First-principles data

formula & symmetry & system & experiment & functional & remark & net moment [μB/atom] \\
\hline
SrBi$_2$Ni$_2$O$_7$ & C2, No. 5 & - & - & r2SCAN & - & 0.00 \\
YCo$_4$C & P6/mmm, No. 191 & - & - & PBE & - & 0.47 \\
CoNiCu & C2, No. 5 & - & - & PBEsol & - & 0.72 \\
BaMnIrAs$_2$ & I$\bar{4}$m2, No. 119 & - & - & LDA & doubtful: it relaxed to a cell whose proportions differ from the given one's by over 8% & 0.12 \\
V$_2$MnO$_3$F$_3$ & Pmn2$_1$, No. 31 & - & - & r2SCAN & - & 0.89 \\
CdMnTe$_2$ & Cm, No. 8 & shear strain of +2.25% between the [100] and [010] directions & - & LDA (VWN) & - & 0.00 \\
EuRh6GeSi3 & P-6m2 & - & - & PBE+U & - & 0.63 \\
Cu$_2$Fe$_2$O$_3$ & I4$_1$/amd, No. 141 & - & - & PBE+U & - & 0.00 \\
RuFe & R$\bar{3}$m, No. 166 & - & - & LDA & not the ground state & 0.65 \\
HfV$_3$Se$_8$ & P1, No. 1 & - & - & PBEsol & - & 0.25 \\
FeMoAs$_2$ & Pmn2$_1$, No. 31 & - & - & PBEsol & - & 0.50 \\
CrPtTe$_4$ & P2/m, No. 10 & pressure: 4 GPa & - & r2SCAN & - & 0.47 \\
manganese(II) chloride & C2/m, No. 12 & -1% (001) biaxial strain & - & LDA & - & 0.00 \\
RbNaCrO$_3$ & Cmcm, No. 63 & - & - & r2SCAN & - & 0.33 \\
Co$_2$Ni$_2$Cu & R$\bar{3}$m, No. 166 & - & - & r2SCAN & - & 1.01 \\
CuFeNi$_4$O$_8$ & F$\bar{4}$3m, No. 216 & - & - & r2SCAN & - & 0.07 \\
BaPbFeBiO6 & F-43m & - & - & LAK & - & 0.31 \\
Ti2Rh3Co3 & P-4m2 & +0.5% biaxial strain in the (001) plane & - & PBE & - & 0.21 \\
CaMnBi$_2$ & P4/nmm, No. 129 & - & - & PBEsol & not the ground state & 0.90 \\
RbMnTe$_2$ & I$\bar{4}$m2, No. 119 & (100)-plane biaxial strain: +3%, cell clamped out of plane & - & PBEsol & - & 1.00 \\
cobalt gallate & Fd$\bar{3}$m, No. 227 & +2% uniaxial deformation along [110] & - & TASK & - & 0.00 \\
NiCr2O4 & Fd-3m & +4.5% biaxial strain in the (001) plane & unstrained NiCr2O4 (spinel, Fd-3m): saturation moment per atom 0.043 μB & PBEsol & - & 0.57 \\
PtReSe$_4$ & P3m1, No. 156 & pressure: 0.5 GPa & - & LDA & - & 0.15 \\
AgCdCrF$_6$ & P$\bar{3}$1c, No. 163 & - & - & PBE+U & - & 0.33 \\
Co4AgCu3 & I4/mmm & +2.4% uniaxial strain along [001], other dimensions held & - & revPBE & - & 0.88 \\
NaHMn$_2$O$_5$ & Cm, No. 8 & - & - & SCAN & not the ground state & 0.70 \\
PbRuO$_4$ & Cmmm, No. 65 & pressure: 12 GPa & - & LDA & - & 0.00 \\
AgCrSSe & R3m & - & - & revPBE & - & 0.75 \\
Mn2Au & I4/mmm & - & - & LDA & not the ground state & 2.29 \\
nickel oxide & - & ultrathin sheet & - & PBE & - & 0.57 \\
NiFe & P-6m2 & - & Fe0.5Ni0.5 (alloy, Fm-3m): saturation moment per atom 1.69 μB (experimental value quoted from Swartzendruber et al.) & PBEsol & - & 1.58 \\
Fe$_2$CoPd & Pmmm, No. 47 & - & - & PBEsol & - & 1.84 \\